## NaSe (C2/m)
HSE06 hybrid DFT results
mean distance from the Se site to its first shell of neighbours: 2.397 Å

## 1T-SiTe2
r2SCAN+rVV10 results
lattice constant a: 3.784 Å
lattice constant c: 6.762 Å
density: 5.610 g/cm³
mean distance to the nearest neighbour: 2.714 Å
shortest distance from Si to its first shell of neighbours: 2.714 Å
longest distance from Si to its first shell of neighbours: 2.714 Å
experimental value: SiTe2 (phase not stated): density 4.39 g/cm³

## rhombohedral CdGa4Bi4Te (R3m)
rev-vdW-DF2 results
computed band gap: 0.0 eV

## trigonal VAlC2 (P3m1)
LAK results
volume: 11 Å³ per atom

## trigonal VMoSe3Te (P3m1)
rVV10 results
remark: without LO-TO splitting
highest zone-center phonon: 315 cm⁻¹

## tetragonal AgTlI2 (I4/mcm)
DFT (PBEsol) results
computed band gap: 1.2 eV

## trigonal RbHgScF6 (P312), ε_[11-20] = -2.4%, uniaxial
vdW-DF-C09 results
volume: 19 Å³ per atom

## orthorhombic CrB4 (Immm), (001)-plane biaxial strain: -0.8%
r2SCAN meta-GGA results
lowest optical phonon at the zone centre (negative if imaginary): 402.9 cm⁻¹

## hexagonal MoN (P63/mmc), ε_[0001] = +1%, uniaxial
LDA (VWN) results
density of states within about 0.2 eV of the Fermi level: 0.390 states/eV per atom

## orthorhombic GeSe
HSE06 hybrid DFT results
computed band gap: 1.4 eV
experimental value: band gap 1.14 eV (orthorhombic, single crystal)

## HfZr3Ga4Sb4 (I4mm)
r2SCAN+rVV10 results
formation energy: -0.5 eV per atom

## tetragonal Lu2SiSe (P4/mmm)
HISS+SOC results
computed band gap: 0.0 eV